Relaxed structures from a DFT study of Fe on Mo's site in MoSe2 (P63/mmc)

They can include metastable forms and reference structures, such as a clean host or a free molecule. Learned potentials proposed many of the starting structures, and made any amorphous part.

A periodic cell (FeMo37Se76, charge -2, atomic moments summing to 3.8 μB), relaxed in r2SCAN+rVV10 with forces of up to 0.12 eV/Å left:
114
Lattice="-11.5687 -8.5875 0 -13.2214 5.725 0 -6.6107 0 -13.0926" pbc="T T T"
Se -24.778 -4.775 -11.475
Se -21.477 -4.764 -11.474
Se -14.889 -4.777 -11.471
Se -26.431 -1.919 -11.488
Se -23.131 -1.904 -11.478
Se -19.831 -1.88 -11.488
Se -16.53 -1.889 -11.487
Se -13.228 -1.912 -11.473
Se -9.93 -1.908 -11.493
Se -11.569 0.944 -11.493
Se -24.796 0.951 -11.476
Se -21.49 0.966 -11.478
Se -18.174 0.966 -11.476
Se -14.866 0.957 -11.48
Se -19.827 3.816 -11.475
Se -16.505 3.81 -11.492
Se -16.542 -7.639 -11.434
Se -18.189 -4.765 -11.441
Se -8.216 0.978 -11.41
Fe -18.217 -6.732 -9.819
Mo -14.827 -6.685 -9.819
Mo -26.433 -3.822 -9.819
Mo -23.131 -3.812 -9.819
Mo -19.86 -3.757 -9.819
Mo -16.511 -3.769 -9.819
Mo -13.228 -3.822 -9.819
Mo -24.787 -0.963 -9.819
Mo -11.57 -0.955 -9.819
Mo -8.286 -1.008 -9.819
Mo -21.482 -0.936 -9.819
Mo -18.178 -0.94 -9.819
Mo -14.88 -0.943 -9.819
Mo -23.149 1.917 -9.819
Mo -19.833 1.911 -9.819
Mo -16.51 1.914 -9.819
Mo -13.211 1.898 -9.819
Mo -9.967 1.917 -9.819
Mo -18.146 4.714 -9.819
Se -16.543 -7.638 -8.206
Se -21.477 -4.763 -8.164
Se -18.189 -4.764 -8.196
Se -14.889 -4.777 -8.167
Se -11.575 -4.774 -8.163
Se -26.431 -1.92 -8.151
Se -23.131 -1.904 -8.161
Se -19.831 -1.88 -8.15
Se -16.53 -1.889 -8.151
Se -13.228 -1.912 -8.165
Se -21.49 0.966 -8.161
Se -18.174 0.966 -8.162
Se -14.866 0.957 -8.158
Se -8.216 0.978 -8.228
Se -19.827 3.816 -8.164
Se -13.209 3.813 -8.164
Se -9.93 -1.908 -8.145
Se -11.569 0.944 -8.145
Se -16.505 3.81 -8.147
Se -18.177 -6.678 -4.936
Se -14.874 -6.679 -4.936
Se -11.567 -6.677 -4.933
Se -23.137 -3.815 -4.933
Se -19.831 -3.816 -4.937
Se -16.528 -3.817 -4.938
Se -13.221 -3.817 -4.933
Se -9.916 -3.816 -4.932
Se -21.485 -0.954 -4.932
Se -18.18 -0.954 -4.934
Se -14.872 -0.954 -4.933
Se -11.568 -0.955 -4.932
Se -8.263 -0.952 -4.935
Se -4.957 -0.952 -4.937
Se -19.833 1.907 -4.934
Se -16.526 1.909 -4.933
Se -13.22 1.91 -4.932
Se -9.913 1.909 -4.935
Se -14.872 4.772 -4.933
Mo -13.221 -7.632 -3.274
Mo -21.484 -4.769 -3.273
Mo -18.178 -4.77 -3.276
Mo -14.874 -4.77 -3.273
Mo -11.568 -4.769 -3.27
Mo -8.264 -4.771 -3.271
Mo -23.137 -1.907 -3.271
Mo -19.833 -1.909 -3.273
Mo -16.527 -1.909 -3.275
Mo -13.221 -1.909 -3.271
Mo -9.915 -1.908 -3.272
Mo -6.61 -1.908 -3.275
Mo -18.179 0.955 -3.273
Mo -14.873 0.955 -3.273
Mo -11.567 0.955 -3.274
Mo -8.261 0.956 -3.274
Mo -4.956 0.955 -3.274
Mo -16.526 3.818 -3.273
Mo -13.22 3.818 -3.271
Se -14.872 -6.679 -1.612
Se -11.568 -6.678 -1.61
Se -23.136 -3.815 -1.609
Se -19.831 -3.817 -1.613
Se -16.527 -3.816 -1.613
Se -13.221 -3.818 -1.608
Se -9.918 -3.817 -1.607
Se -6.611 -3.816 -1.612
Se -21.485 -0.955 -1.608
Se -18.179 -0.954 -1.613
Se -14.875 -0.954 -1.613
Se -11.567 -0.954 -1.611
Se -8.261 -0.953 -1.614
Se -4.958 -0.954 -1.614
Se -16.526 1.909 -1.613
Se -13.22 1.908 -1.611
Se -9.915 1.909 -1.614
Se -6.609 1.91 -1.614
Se -14.874 4.774 -1.611

A periodic cell (FeMo37Se76, atomic moments summing to 2.1 μB), relaxed in r2SCAN+rVV10:
114
Lattice="-11.5687 -8.5875 0 -13.2214 5.725 0 -6.6107 0 -13.0926" pbc="T T T"
Se -24.792 -4.776 -11.477
Se -21.502 -4.754 -11.49
Se -14.888 -4.777 -11.474
Se -26.439 -1.917 -11.489
Se -23.144 -1.9 -11.478
Se -19.833 -1.893 -11.493
Se -16.531 -1.899 -11.49
Se -13.215 -1.906 -11.474
Se -9.908 -1.893 -11.489
Se -24.793 0.962 -11.479
Se -21.492 0.956 -11.479
Se -18.174 0.954 -11.477
Se -14.865 0.951 -11.479
Se -11.549 0.955 -11.491
Se -19.829 3.796 -11.491
Se -16.516 3.81 -11.494
Se -16.565 -7.627 -11.411
Se -18.195 -4.806 -11.411
Se -8.137 1.029 -11.369
Mo -14.851 -6.702 -9.82
Fe -18.07 -6.616 -9.82
Mo -26.445 -3.819 -9.82
Mo -23.146 -3.811 -9.82
Mo -19.891 -3.775 -9.82
Mo -16.535 -3.783 -9.82
Mo -13.225 -3.818 -9.82
Mo -18.178 -0.954 -9.82
Mo -14.875 -0.956 -9.82
Mo -8.244 -0.996 -9.82
Mo -24.797 -0.949 -9.82
Mo -21.484 -0.949 -9.82
Mo -11.554 -0.945 -9.82
Mo -23.141 1.921 -9.82
Mo -19.835 1.902 -9.82
Mo -16.515 1.911 -9.82
Mo -13.208 1.899 -9.82
Mo -9.944 1.949 -9.82
Mo -18.175 4.701 -9.82
Se -8.136 1.029 -8.272
Se -16.566 -7.627 -8.229
Se -18.195 -4.806 -8.229
Se -14.888 -4.777 -8.167
Se -11.572 -4.763 -8.161
Se -26.439 -1.917 -8.152
Se -23.143 -1.9 -8.162
Se -16.531 -1.899 -8.15
Se -13.215 -1.906 -8.166
Se -9.907 -1.893 -8.151
Se -21.492 0.956 -8.161
Se -18.174 0.954 -8.163
Se -14.865 0.952 -8.161
Se -13.224 3.812 -8.163
Se -21.502 -4.754 -8.149
Se -19.833 -1.893 -8.147
Se -11.55 0.955 -8.149
Se -19.829 3.797 -8.15
Se -16.516 3.81 -8.146
Se -18.177 -6.679 -4.929
Se -14.876 -6.68 -4.934
Se -11.568 -6.678 -4.936
Se -23.138 -3.817 -4.933
Se -19.83 -3.817 -4.933
Se -16.528 -3.817 -4.934
Se -13.223 -3.816 -4.934
Se -9.914 -3.816 -4.933
Se -21.484 -0.953 -4.933
Se -18.179 -0.953 -4.932
Se -14.874 -0.954 -4.933
Se -11.568 -0.954 -4.933
Se -8.262 -0.95 -4.934
Se -4.957 -0.952 -4.932
Se -19.832 1.908 -4.931
Se -16.527 1.909 -4.932
Se -13.221 1.909 -4.932
Se -9.912 1.908 -4.934
Se -14.873 4.77 -4.932
Mo -13.22 -7.632 -3.276
Mo -21.484 -4.771 -3.274
Mo -18.179 -4.771 -3.272
Mo -14.874 -4.771 -3.274
Mo -11.568 -4.77 -3.276
Mo -8.264 -4.771 -3.272
Mo -23.137 -1.907 -3.275
Mo -19.832 -1.908 -3.273
Mo -16.527 -1.908 -3.274
Mo -13.221 -1.908 -3.274
Mo -9.915 -1.907 -3.274
Mo -6.61 -1.907 -3.274
Mo -18.179 0.955 -3.272
Mo -14.873 0.954 -3.274
Mo -11.567 0.955 -3.275
Mo -8.261 0.955 -3.271
Mo -4.957 0.955 -3.27
Mo -16.526 3.818 -3.272
Mo -13.221 3.818 -3.272
Se -14.869 -6.679 -1.613
Se -11.568 -6.678 -1.618
Se -23.136 -3.814 -1.614
Se -19.832 -3.816 -1.614
Se -16.526 -3.816 -1.614
Se -13.22 -3.817 -1.615
Se -9.918 -3.816 -1.613
Se -6.611 -3.816 -1.614
Se -21.486 -0.956 -1.613
Se -18.179 -0.954 -1.614
Se -14.874 -0.954 -1.615
Se -11.568 -0.953 -1.615
Se -8.263 -0.954 -1.614
Se -4.958 -0.955 -1.613
Se -16.526 1.909 -1.614
Se -13.22 1.908 -1.614
Se -9.916 1.909 -1.614
Se -6.609 1.909 -1.611
Se -14.873 4.775 -1.613

A periodic cell (FeMo37Se76, charge +2), relaxed in r2SCAN+rVV10:
114
Lattice="-11.5687 -8.5875 0 -13.2214 5.725 0 -6.6107 0 -13.0926" pbc="T T T"
Se -24.795 -4.77 -11.48
Se -21.49 -4.769 -11.487
Se -14.871 -4.77 -11.488
Se -26.451 -1.909 -11.484
Se -23.146 -1.908 -11.48
Se -19.83 -1.914 -11.484
Se -16.53 -1.914 -11.485
Se -13.218 -1.906 -11.48
Se -9.912 -1.902 -11.484
Se -21.483 0.947 -11.48
Se -18.18 0.949 -11.48
Se -24.786 0.959 -11.48
Se -14.874 0.953 -11.476
Se -11.562 0.954 -11.485
Se -19.832 3.811 -11.487
Se -16.53 3.82 -11.484
Se -16.599 -7.595 -11.408
Se -18.181 -4.852 -11.409
Se -8.19 0.997 -11.407
Fe -18.181 -6.68 -9.819
Mo -14.871 -6.672 -9.819
Mo -26.451 -3.815 -9.819
Mo -23.14 -3.817 -9.819
Mo -19.843 -3.817 -9.819
Mo -16.518 -3.818 -9.819
Mo -13.222 -3.816 -9.819
Mo -21.488 -0.964 -9.819
Mo -18.18 -0.963 -9.819
Mo -14.875 -0.963 -9.819
Mo -11.562 -0.95 -9.819
Mo -8.258 -0.962 -9.819
Mo -24.799 -0.949 -9.819
Mo -23.13 1.911 -9.819
Mo -19.833 1.906 -9.819
Mo -16.533 1.91 -9.819
Mo -13.215 1.91 -9.819
Mo -9.92 1.917 -9.819
Mo -18.184 4.761 -9.819
Se -16.599 -7.594 -8.23
Se -18.181 -4.853 -8.23
Se -21.49 -4.769 -8.15
Se -11.565 -4.766 -8.158
Se -26.451 -1.909 -8.154
Se -23.146 -1.908 -8.158
Se -19.83 -1.915 -8.154
Se -16.531 -1.915 -8.153
Se -13.217 -1.906 -8.158
Se -9.912 -1.902 -8.154
Se -21.483 0.947 -8.158
Se -18.18 0.949 -8.158
Se -14.874 0.953 -8.162
Se -11.562 0.954 -8.153
Se -8.192 0.996 -8.23
Se -19.833 3.811 -8.15
Se -16.53 3.82 -8.153
Se -13.226 3.817 -8.158
Se -14.871 -4.77 -8.15
Se -18.179 -6.679 -4.923
Se -14.877 -6.68 -4.932
Se -11.569 -6.679 -4.937
Se -23.136 -3.818 -4.932
Se -19.828 -3.817 -4.931
Se -16.529 -3.817 -4.93
Se -13.223 -3.816 -4.932
Se -9.914 -3.815 -4.933
Se -21.482 -0.953 -4.933
Se -18.178 -0.954 -4.931
Se -14.874 -0.954 -4.931
Se -11.568 -0.953 -4.931
Se -4.957 -0.951 -4.931
Se -8.264 -0.95 -4.931
Se -19.832 1.91 -4.93
Se -16.526 1.909 -4.932
Se -13.22 1.909 -4.931
Se -9.913 1.907 -4.931
Se -14.874 4.77 -4.932
Mo -13.221 -7.632 -3.277
Mo -21.483 -4.77 -3.274
Mo -18.178 -4.771 -3.268
Mo -14.873 -4.771 -3.273
Mo -11.568 -4.77 -3.278
Mo -8.264 -4.771 -3.273
Mo -23.137 -1.907 -3.278
Mo -19.831 -1.908 -3.273
Mo -16.526 -1.908 -3.272
Mo -13.221 -1.908 -3.273
Mo -9.915 -1.907 -3.273
Mo -6.611 -1.906 -3.273
Mo -18.178 0.955 -3.273
Mo -14.874 0.955 -3.273
Mo -11.567 0.955 -3.272
Mo -8.263 0.955 -3.267
Mo -4.957 0.955 -3.268
Mo -16.526 3.818 -3.273
Mo -13.22 3.818 -3.273
Se -14.87 -6.68 -1.613
Se -11.568 -6.678 -1.622
Se -23.136 -3.813 -1.616
Se -19.833 -3.815 -1.613
Se -16.524 -3.816 -1.613
Se -13.218 -3.817 -1.616
Se -9.918 -3.817 -1.615
Se -6.611 -3.816 -1.616
Se -21.486 -0.956 -1.615
Se -18.179 -0.953 -1.614
Se -14.873 -0.954 -1.615
Se -11.568 -0.954 -1.615
Se -8.263 -0.955 -1.612
Se -4.957 -0.955 -1.613
Se -16.526 1.909 -1.615
Se -13.221 1.91 -1.615
Se -9.917 1.911 -1.612
Se -6.61 1.908 -1.609
Se -14.874 4.775 -1.615

A periodic cell (FeMo37Se76, charge -3, atomic moments summing to 4.7 μB), relaxed in r2SCAN+rVV10 with forces of up to 0.11 eV/Å left:
114
Lattice="-11.5687 -8.5875 0 -13.2214 5.725 0 -6.6107 0 -13.0926" pbc="T T T"
Se -16.509 -7.641 -11.457
Se -24.774 -4.778 -11.476
Se -21.468 -4.777 -11.469
Se -14.889 -4.78 -11.467
Se -18.179 -4.747 -11.46
Se -26.419 -1.923 -11.489
Se -23.121 -1.909 -11.478
Se -19.829 -1.878 -11.49
Se -16.53 -1.882 -11.49
Se -13.235 -1.916 -11.475
Se -9.939 -1.92 -11.488
Se -24.799 0.944 -11.478
Se -11.585 0.94 -11.489
Se -8.28 0.945 -11.459
Se -21.489 0.97 -11.478
Se -18.178 0.974 -11.476
Se -14.872 0.956 -11.483
Se -19.832 3.835 -11.467
Se -16.503 3.81 -11.49
Fe -18.19 -6.691 -9.819
Mo -14.81 -6.693 -9.819
Mo -26.426 -3.824 -9.819
Mo -23.125 -3.818 -9.82
Mo -19.851 -3.754 -9.821
Mo -16.508 -3.755 -9.82
Mo -13.229 -3.825 -9.819
Mo -24.777 -0.969 -9.82
Mo -11.582 -0.962 -9.819
Mo -8.304 -0.999 -9.819
Mo -21.476 -0.935 -9.82
Mo -18.178 -0.934 -9.82
Mo -14.884 -0.942 -9.819
Mo -23.156 1.907 -9.819
Mo -19.835 1.921 -9.819
Mo -16.51 1.914 -9.819
Mo -13.224 1.895 -9.819
Mo -9.974 1.898 -9.819
Mo -18.137 4.727 -9.819
Se -16.507 -7.643 -8.179
Se -21.467 -4.777 -8.171
Se -18.18 -4.75 -8.183
Se -14.889 -4.78 -8.171
Se -11.577 -4.781 -8.161
Se -23.121 -1.909 -8.161
Se -19.829 -1.879 -8.151
Se -13.235 -1.916 -8.163
Se -9.939 -1.92 -8.15
Se -8.28 0.945 -8.179
Se -21.489 0.969 -8.161
Se -18.178 0.973 -8.162
Se -14.872 0.956 -8.155
Se -19.832 3.835 -8.17
Se -13.205 3.81 -8.163
Se -26.418 -1.923 -8.149
Se -16.53 -1.883 -8.149
Se -11.585 0.941 -8.149
Se -16.503 3.81 -8.149
Se -18.177 -6.679 -4.939
Se -14.873 -6.68 -4.937
Se -11.568 -6.678 -4.93
Se -23.137 -3.815 -4.933
Se -19.832 -3.817 -4.938
Se -16.527 -3.818 -4.939
Se -13.22 -3.818 -4.933
Se -9.916 -3.818 -4.932
Se -21.486 -0.954 -4.932
Se -18.18 -0.954 -4.935
Se -14.872 -0.955 -4.933
Se -11.568 -0.955 -4.934
Se -8.263 -0.953 -4.939
Se -4.957 -0.952 -4.938
Se -19.832 1.908 -4.935
Se -16.527 1.909 -4.933
Se -13.221 1.911 -4.933
Se -9.914 1.909 -4.939
Se -14.873 4.773 -4.933
Mo -13.222 -7.633 -3.271
Mo -21.484 -4.77 -3.272
Mo -18.179 -4.77 -3.277
Mo -14.873 -4.771 -3.273
Mo -11.568 -4.77 -3.269
Mo -8.263 -4.771 -3.272
Mo -23.136 -1.908 -3.269
Mo -19.833 -1.909 -3.273
Mo -16.527 -1.91 -3.275
Mo -13.22 -1.91 -3.271
Mo -9.914 -1.908 -3.273
Mo -6.61 -1.907 -3.274
Mo -18.179 0.955 -3.273
Mo -14.873 0.955 -3.273
Mo -11.567 0.955 -3.275
Mo -8.263 0.955 -3.277
Mo -4.955 0.955 -3.275
Mo -16.526 3.819 -3.273
Mo -13.22 3.819 -3.272
Se -14.873 -6.68 -1.609
Se -11.569 -6.679 -1.607
Se -23.136 -3.815 -1.607
Se -19.831 -3.817 -1.613
Se -16.527 -3.818 -1.613
Se -13.221 -3.818 -1.607
Se -9.916 -3.816 -1.607
Se -6.61 -3.815 -1.611
Se -21.485 -0.955 -1.607
Se -18.179 -0.955 -1.613
Se -14.875 -0.955 -1.613
Se -11.567 -0.953 -1.612
Se -8.261 -0.953 -1.615
Se -4.958 -0.953 -1.613
Se -16.526 1.909 -1.613
Se -13.22 1.909 -1.612
Se -9.915 1.908 -1.614
Se -6.61 1.909 -1.616
Se -14.875 4.774 -1.608

A periodic cell (FeMo37Se76, charge -1, atomic moments summing to 2.9 μB), relaxed in r2SCAN+rVV10 with forces of up to 0.16 eV/Å left:
114
Lattice="-11.5687 -8.5875 0 -13.2214 5.725 0 -6.6107 0 -13.0926" pbc="T T T"
Se -24.8 -4.706 -11.476
Se -21.502 -4.691 -11.476
Se -14.894 -4.696 -11.474
Se -26.447 -1.846 -11.489
Se -23.148 -1.836 -11.477
Se -19.844 -1.847 -11.477
Se -16.553 -1.85 -11.478
Se -13.248 -1.84 -11.475
Se -9.957 -1.848 -11.495
Se -24.808 1.02 -11.476
Se -21.5 1.027 -11.483
Se -18.196 1.021 -11.477
Se -14.893 1.019 -11.481
Se -11.594 1.018 -11.491
Se -19.849 3.898 -11.479
Se -16.519 3.874 -11.495
Se -16.54 -7.566 -11.448
Se -18.2 -4.801 -11.387
Se -8.271 1.032 -11.439
Fe -18.196 -6.824 -9.856
Mo -14.837 -6.593 -9.817
Mo -26.454 -3.752 -9.821
Mo -23.154 -3.743 -9.816
Mo -19.884 -3.729 -9.799
Mo -16.518 -3.731 -9.8
Mo -13.239 -3.749 -9.817
Mo -24.803 -0.892 -9.819
Mo -21.495 -0.875 -9.819
Mo -18.197 -0.887 -9.815
Mo -14.903 -0.882 -9.819
Mo -11.591 -0.887 -9.821
Mo -8.327 -0.901 -9.833
Mo -23.154 1.98 -9.822
Mo -19.85 1.982 -9.826
Mo -16.541 1.979 -9.822
Mo -13.239 1.967 -9.82
Mo -9.986 2.002 -9.818
Mo -18.147 4.823 -9.834
Se -16.556 -7.553 -8.212
Se -18.2 -4.723 -8.171
Se -14.885 -4.701 -8.15
Se -11.582 -4.703 -8.162
Se -23.148 -1.833 -8.159
Se -13.245 -1.838 -8.162
Se -9.947 -1.84 -8.153
Se -6.627 -1.817 -8.185
Se -21.497 1.033 -8.162
Se -18.2 1.03 -8.164
Se -14.894 1.022 -8.16
Se -8.251 1.046 -8.224
Se -16.53 3.883 -8.154
Se -13.236 3.88 -8.162
Se -21.511 -4.697 -8.147
Se -26.447 -1.849 -8.15
Se -19.849 -1.83 -8.149
Se -16.549 -1.834 -8.147
Se -11.594 1.015 -8.149
Se -18.178 -6.679 -4.933
Se -14.875 -6.679 -4.934
Se -11.568 -6.678 -4.933
Se -23.138 -3.816 -4.932
Se -19.83 -3.817 -4.937
Se -16.527 -3.817 -4.936
Se -13.22 -3.816 -4.932
Se -9.916 -3.816 -4.932
Se -21.485 -0.953 -4.933
Se -18.179 -0.954 -4.934
Se -14.872 -0.955 -4.932
Se -11.568 -0.955 -4.931
Se -8.264 -0.953 -4.934
Se -4.958 -0.952 -4.934
Se -19.832 1.909 -4.934
Se -16.526 1.909 -4.933
Se -13.221 1.909 -4.931
Se -9.913 1.908 -4.934
Se -14.873 4.771 -4.932
Mo -13.22 -7.632 -3.274
Mo -21.483 -4.77 -3.274
Mo -18.178 -4.769 -3.275
Mo -14.873 -4.769 -3.272
Mo -11.568 -4.77 -3.272
Mo -8.264 -4.77 -3.273
Mo -23.137 -1.907 -3.273
Mo -19.832 -1.908 -3.275
Mo -16.526 -1.909 -3.274
Mo -13.22 -1.909 -3.27
Mo -9.915 -1.908 -3.271
Mo -6.61 -1.907 -3.274
Mo -18.179 0.955 -3.274
Mo -14.873 0.955 -3.272
Mo -11.567 0.955 -3.273
Mo -8.262 0.955 -3.273
Mo -4.957 0.955 -3.273
Mo -16.527 3.818 -3.273
Mo -13.221 3.818 -3.271
Se -14.872 -6.678 -1.613
Se -11.568 -6.678 -1.613
Se -23.136 -3.815 -1.612
Se -19.831 -3.816 -1.615
Se -16.527 -3.816 -1.614
Se -13.219 -3.818 -1.609
Se -9.917 -3.818 -1.609
Se -6.61 -3.816 -1.613
Se -21.484 -0.954 -1.613
Se -18.179 -0.954 -1.615
Se -14.874 -0.955 -1.613
Se -11.567 -0.954 -1.611
Se -8.262 -0.954 -1.613
Se -4.958 -0.954 -1.614
Se -16.527 1.909 -1.614
Se -13.22 1.909 -1.612
Se -9.915 1.91 -1.614
Se -6.61 1.91 -1.613
Se -14.875 4.773 -1.612

A periodic cell (FeMo37Se76, charge +1, atomic moments summing to 1.2 μB), relaxed in r2SCAN+rVV10:
114
Lattice="-11.5687 -8.5875 0 -13.2214 5.725 0 -6.6107 0 -13.0926" pbc="T T T"
Se -24.791 -4.763 -11.477
Se -21.479 -4.765 -11.481
Se -14.88 -4.766 -11.481
Se -26.462 -1.907 -11.486
Se -23.15 -1.904 -11.48
Se -19.832 -1.887 -11.487
Se -16.522 -1.886 -11.488
Se -13.214 -1.9 -11.477
Se -9.913 -1.903 -11.492
Se -24.794 0.96 -11.48
Se -21.492 0.951 -11.479
Se -18.17 0.958 -11.48
Se -14.863 0.965 -11.478
Se -11.548 0.957 -11.485
Se -19.832 3.786 -11.495
Se -16.527 3.824 -11.494
Se -16.627 -7.596 -11.39
Se -18.178 -4.771 -11.43
Se -8.159 0.993 -11.389
Mo -14.875 -6.675 -9.819
Fe -18.177 -6.556 -9.82
Mo -26.455 -3.809 -9.82
Mo -23.136 -3.81 -9.82
Mo -19.836 -3.779 -9.82
Mo -16.522 -3.778 -9.82
Mo -13.224 -3.812 -9.819
Mo -21.494 -0.954 -9.82
Mo -8.244 -1.014 -9.819
Mo -24.806 -0.95 -9.819
Mo -18.175 -0.946 -9.82
Mo -14.868 -0.946 -9.82
Mo -11.554 -0.946 -9.819
Mo -23.142 1.915 -9.82
Mo -19.832 1.897 -9.82
Mo -16.519 1.923 -9.82
Mo -13.205 1.914 -9.82
Mo -9.914 1.915 -9.82
Mo -18.196 4.711 -9.819
Se -8.159 0.993 -8.25
Se -16.627 -7.596 -8.248
Se -21.479 -4.764 -8.158
Se -18.178 -4.771 -8.209
Se -14.88 -4.766 -8.158
Se -11.573 -4.765 -8.159
Se -26.462 -1.907 -8.153
Se -23.15 -1.904 -8.159
Se -19.832 -1.887 -8.152
Se -16.522 -1.886 -8.151
Se -13.214 -1.901 -8.162
Se -21.492 0.951 -8.16
Se -18.17 0.958 -8.159
Se -14.863 0.964 -8.162
Se -11.549 0.957 -8.154
Se -13.223 3.824 -8.162
Se -9.913 -1.903 -8.147
Se -19.832 3.787 -8.144
Se -16.527 3.824 -8.145
Se -18.178 -6.678 -4.927
Se -14.877 -6.68 -4.934
Se -11.569 -6.678 -4.936
Se -23.137 -3.818 -4.933
Se -19.829 -3.816 -4.932
Se -16.528 -3.817 -4.931
Se -13.223 -3.816 -4.933
Se -9.914 -3.816 -4.933
Se -21.484 -0.953 -4.932
Se -18.179 -0.954 -4.931
Se -14.874 -0.954 -4.932
Se -11.568 -0.953 -4.932
Se -8.262 -0.95 -4.932
Se -4.958 -0.951 -4.932
Se -19.832 1.908 -4.93
Se -16.527 1.909 -4.932
Se -13.22 1.909 -4.932
Se -9.912 1.908 -4.933
Se -14.873 4.77 -4.933
Mo -13.221 -7.632 -3.277
Mo -21.483 -4.771 -3.274
Mo -18.178 -4.771 -3.27
Mo -14.873 -4.772 -3.273
Mo -11.568 -4.77 -3.276
Mo -8.264 -4.771 -3.271
Mo -23.137 -1.908 -3.277
Mo -19.832 -1.908 -3.272
Mo -16.526 -1.908 -3.272
Mo -13.221 -1.908 -3.274
Mo -9.915 -1.907 -3.274
Mo -6.61 -1.907 -3.273
Mo -18.179 0.955 -3.272
Mo -14.873 0.954 -3.274
Mo -11.567 0.955 -3.274
Mo -8.262 0.956 -3.27
Mo -4.957 0.955 -3.269
Mo -16.526 3.818 -3.273
Mo -13.221 3.817 -3.273
Se -14.87 -6.68 -1.613
Se -11.568 -6.678 -1.62
Se -23.137 -3.814 -1.615
Se -19.833 -3.816 -1.613
Se -16.525 -3.816 -1.613
Se -13.219 -3.817 -1.615
Se -9.918 -3.816 -1.614
Se -6.611 -3.816 -1.614
Se -21.487 -0.956 -1.613
Se -18.18 -0.954 -1.613
Se -14.873 -0.954 -1.615
Se -11.568 -0.954 -1.616
Se -8.263 -0.954 -1.613
Se -4.957 -0.955 -1.614
Se -16.525 1.909 -1.614
Se -13.22 1.908 -1.615
Se -9.916 1.91 -1.614
Se -6.609 1.909 -1.61
Se -14.873 4.774 -1.614

A periodic cell (FeMo37Se76, charge -1, atomic moments summing to 3 μB), relaxed in r2SCAN+rVV10:
114
Lattice="-11.5687 -8.5875 0 -13.2214 5.725 0 -6.6107 0 -13.0926" pbc="T T T"
Se -24.785 -4.774 -11.474
Se -21.487 -4.764 -11.481
Se -14.865 -4.767 -11.481
Se -26.432 -1.916 -11.493
Se -23.131 -1.903 -11.476
Se -19.821 -1.895 -11.491
Se -16.528 -1.898 -11.494
Se -13.221 -1.904 -11.475
Se -9.924 -1.906 -11.494
Se -11.568 0.949 -11.494
Se -24.787 0.954 -11.478
Se -21.486 0.96 -11.477
Se -18.174 0.961 -11.473
Se -14.87 0.956 -11.478
Se -19.83 3.814 -11.482
Se -16.512 3.821 -11.493
Se -16.575 -7.601 -11.394
Se -18.177 -4.827 -11.393
Se -8.2 0.991 -11.39
Fe -18.17 -6.672 -9.819
Mo -14.815 -6.665 -9.819
Mo -26.437 -3.815 -9.819
Mo -23.135 -3.809 -9.819
Mo -19.866 -3.773 -9.819
Mo -16.484 -3.774 -9.819
Mo -13.214 -3.812 -9.819
Mo -24.79 -0.957 -9.819
Mo -18.171 -0.951 -9.819
Mo -14.882 -0.951 -9.819
Mo -8.277 -1.004 -9.819
Mo -21.472 -0.947 -9.819
Mo -11.566 -0.949 -9.819
Mo -23.144 1.919 -9.819
Mo -19.83 1.911 -9.82
Mo -16.513 1.92 -9.819
Mo -13.213 1.898 -9.819
Mo -9.964 1.925 -9.819
Mo -18.16 4.721 -9.82
Se -16.576 -7.601 -8.246
Se -21.487 -4.764 -8.157
Se -18.177 -4.826 -8.244
Se -14.865 -4.767 -8.157
Se -11.565 -4.771 -8.161
Se -23.131 -1.902 -8.163
Se -13.221 -1.904 -8.163
Se -21.486 0.96 -8.163
Se -18.174 0.961 -8.166
Se -14.87 0.956 -8.16
Se -8.201 0.99 -8.249
Se -19.829 3.814 -8.157
Se -13.216 3.814 -8.164
Se -26.432 -1.916 -8.146
Se -19.822 -1.894 -8.148
Se -16.528 -1.898 -8.144
Se -9.923 -1.906 -8.145
Se -11.568 0.949 -8.143
Se -16.512 3.822 -8.146
Se -18.178 -6.679 -4.933
Se -14.875 -6.679 -4.936
Se -11.568 -6.679 -4.935
Se -23.138 -3.816 -4.934
Se -19.83 -3.817 -4.936
Se -16.527 -3.818 -4.936
Se -13.221 -3.816 -4.934
Se -9.915 -3.817 -4.933
Se -21.484 -0.953 -4.933
Se -18.179 -0.953 -4.934
Se -14.873 -0.954 -4.933
Se -11.568 -0.954 -4.934
Se -8.263 -0.951 -4.937
Se -4.957 -0.951 -4.935
Se -19.832 1.909 -4.933
Se -16.526 1.91 -4.933
Se -13.221 1.91 -4.933
Se -9.913 1.908 -4.937
Se -14.873 4.771 -4.933
Mo -13.221 -7.632 -3.274
Mo -21.485 -4.77 -3.274
Mo -18.179 -4.771 -3.272
Mo -14.874 -4.772 -3.273
Mo -11.568 -4.771 -3.274
Mo -8.264 -4.772 -3.271
Mo -23.138 -1.908 -3.273
Mo -19.832 -1.909 -3.273
Mo -16.526 -1.909 -3.274
Mo -13.22 -1.909 -3.272
Mo -9.915 -1.909 -3.273
Mo -6.61 -1.907 -3.275
Mo -18.179 0.955 -3.273
Mo -14.874 0.954 -3.273
Mo -11.568 0.955 -3.274
Mo -8.262 0.955 -3.273
Mo -4.957 0.955 -3.271
Mo -16.526 3.818 -3.273
Mo -13.221 3.818 -3.271
Se -14.871 -6.679 -1.61
Se -11.568 -6.679 -1.613
Se -23.136 -3.814 -1.61
Se -19.831 -3.816 -1.613
Se -16.526 -3.816 -1.612
Se -13.219 -3.818 -1.61
Se -9.917 -3.817 -1.61
Se -6.61 -3.815 -1.612
Se -21.485 -0.955 -1.609
Se -18.178 -0.954 -1.612
Se -14.873 -0.954 -1.612
Se -11.567 -0.953 -1.612
Se -8.262 -0.953 -1.613
Se -4.958 -0.954 -1.612
Se -16.526 1.91 -1.612
Se -13.22 1.909 -1.612
Se -9.915 1.91 -1.613
Se -6.61 1.909 -1.611
Se -14.874 4.775 -1.61
